DFT results

Ni<sub>2</sub>Fe<sub>5</sub>Mn (Pmmm, No. 47) by vdW-DF2 => volume per atom 12.5 Å³/atom
wurtzite GaP by PBEsol => volume per atom 20.1 Å³/atom; vs experiment: GaP (F-43m): volume = 20.24 Å³/atom (diffraction)
CuFe2Se4 (C2/m) by PBEsol => volume per atom 16.2 Å³/atom
Ag<sub>2</sub>SiSeTe<sub>2</sub> (Cmc2<sub>1</sub>, No. 36), (100) plane strained biaxially by -1.6% by PET-OMat-S+D3(BJ) (machine-learned potential) => volume per atom 27.3 Å³/atom
orthorhombic tridymite (SiO<sub>2</sub>) (C222<sub>1</sub>, No. 20), uniaxial [100] strain of -1% by non-SCC DFTB (tight binding) => volume per atom 13.7 Å³/atom; vs experiment: unstrained SiO2 (C2221): volume = 15.08 Å³/atom (diffraction)
Au<sub>2</sub>Pd<sub>10</sub>SeS (I4/mmm, No. 139), uniaxial [001] strain of -1% by r2SCAN => volume per atom 15.9 Å³/atom
Al<sub>2</sub>Mo<sub>3</sub> (P4/mbm, No. 127) by PET-MAD-S 1.6 (machine-learned potential) => volume per atom 15.2 Å³/atom
InSb-I by LDA => volume per atom 33.3 Å³/atom; vs experiment: volume = 34.12 Å³/atom (diffraction)
SrPb4Te2Se3 (Cm) by PET-OMat-S (machine-learned potential) => volume per atom 32.6 Å³/atom
Ga<sub>4</sub>NPAs<sub>2</sub> (P3m1, No. 156), P = 2 GPa by TM => volume per atom 18.6 Å³/atom
VTaCu<sub>6</sub>Te<sub>8</sub> (P-4m2, No. 115), (110) plane strained biaxially by +1% by MACE-MPA-0 (machine-learned potential) => volume per atom 27.4 Å³/atom
SrNiGa3 (I4mm) by PBEsol => volume per atom 18.8 Å³/atom
W<sub>4</sub>Nb<sub>5</sub> (I4/mmm, No. 139), (001) plane strained biaxially by -1.5% by OFR2 => volume per atom 16.4 Å³/atom
CuCN (P6mm), +2.4% biaxial strain in the (11-20) plane by SCAN+rVV10 => volume per atom 15.0 Å³/atom
HfLa<sub>2</sub>MgO<sub>6</sub> (R-3, No. 148) by PBEsol => volume per atom 12.8 Å³/atom
Co<sub>2</sub>B (P6<sub>3</sub>/mmc, No. 194) by LDA (remark: doubtful) => volume per atom 8.4 Å³/atom; vs experiment: Co2B (I4/mcm): volume = 8.85 Å³/atom (diffraction)